According to PET-OMat-S (machine-learned potential), ordered Mo0.5W0.5IrO4 [P-1] has a bulk modulus B of 229 GPa. At the HSE03 level, a sheet of ordered AlTe0.5Se0.5 [R3m] (layer count 2) shows a calculated band gap of 1.87 eV. According to DFT-r2SCAN, NaNO2 (1 1 0) [Imm2] (14.8 Å thick film) has a VBM depth below vacuum of 6.00 eV. At the DFT-PBE level, CuAl2 (0 0 1) [C2/m] (18.0 Å thick film) shows a surface energy γ of 0.73 J m-2. At the HSE06@PBE level, ordered Sn0.25Ge0.25Si0.5C [Pm] shows a calculated band gap of 1.76 eV. According to PET-OMat-S (machine-learned potential), ordered NiGe0.5Si0.5 (0 1 0) [P21/m] (5.0 Å thick film) has a surface energy γ of 1.46 J m-2. According to DFT-PBE, AlAg (11-20) [P-6m2] (7.4 Å thick film) has a mean distance to the closest neighbouring atom of 2.715 Å, an extent of the slab's atomic coordinates along the surface normal of 5.759 Å and a minimum distance between any two atoms of 2.690 Å. According to DFT-PBEsol, a (100) film of Al2O3 (t ≈ 12 Å, outermost Al atoms replaced with Ga) has a calculated minimum direct band gap of 3.606 eV. As measured, bulk ZrO2 (phase not stated) has a band gap of 5.8 eV. At the DFT (LDA) level, the (100) surface of ZrO2 [Pca21] (5.3 Å film) (remark: doubtful: the cells may differ in a second way, such as a distortion that only some of them made, so their differences needn't come from the stated change) shows a calculated band gap of 3.64 eV. According to WC, the (11-20) surface of CdCrSe2 [R3m] (8.3 Å film) has a work function φ of 4.94 eV. At the DFT-PBEsol level, Sn substituting for P (site 1 of 3) in Ga4P3As [R3m] (1 in 12) shows a substitutional energy of 2.01 eV. At the PBE+D3 level, ordered Hg0.5Zn0.5Te (11-20) [P3m1] (8.9 Å thick film) (remark: doubtful: it includes the strain energy of another functional's geometry) shows a surface energy γ of 0.26 J m-2. When PtF4 (Fdd2) is measured, the volume is 12.71 Å³/atom (293 K, diffraction). According to DFT-PBE, PtF4 [Fdd2] has an average volume per atom of 13.7 Å³/atom. According to AM05, ilmenite-type TaLiO3 (11-20) (10.5 Å thick film) has a conduction band minimum below the vacuum level of 2.82 eV. At the PBE0@PBE level, TaLuLaAsO8 [Cm] shows a calculated band gap of 5.10 eV. According to SCAN, Cd_Au in SnAuY [P63mc] (25% Cd doping) has a density of electronic states g(E) within roughly 0.4 eV on either side of the Fermi level of 0.300 states/eV per atom. At the PW91 level, PtSrAs (11-20) [P63/mmc] (4.3 Å thick film) (remark: doubtful: it includes the strain energy of another functional's geometry) shows a surface energy γ of 0.75 J m-2. At the SCAN level, neutral Vac_Ti in TiScN2 [Pmmn] (simulation box of 32 atoms) shows a density of electronic states g(E) within roughly 0.4 eV on either side of the Fermi level of 0.191 states/eV per atom. In the lab, SnS (Pnma) shows a smallest direct gap of 1.3 eV (orthorhombic). At the optB88-vdW level, orthorhombic SnS [Pnma] shows a calculated minimum direct band gap of 1.132 eV. At the DFT-PBE level, neutral Vac_Ga (site 4 of 5) in AlGa5N6 [Cm] (simulation box of 36 atoms) shows a calculated largest energy gap near the Fermi level of 1.372 eV and a calculated occupied-unoccupied gap of 0.142 eV. According to DFT-PBE, InCu2Ag3 [P-6m2] has a unit-cell parameter a of 2.966 Å and a unit-cell parameter c of 13.41 Å. At the DFT-r2SCAN level, MoTiN (1 1 0) [I41md] (5.9 Å thick film) shows a density of electronic states g(E) within roughly 0.2 eV on either side of the Fermi level of 0.857 states/eV per atom. According to PBEsol+D3, alpha-SnO [P4/nmm] has a density of electronic states g(E) within roughly 0.2 eV on either side of the Fermi level of 0.041 states/eV per atom. According to DFT-PBE, neutral Ta_Ru in RuTaN [P4/nmm] (simulation box of 24 atoms) has a density of electronic states g(E) within roughly 0.4 eV on either side of the Fermi level of 0.560 states/eV per atom.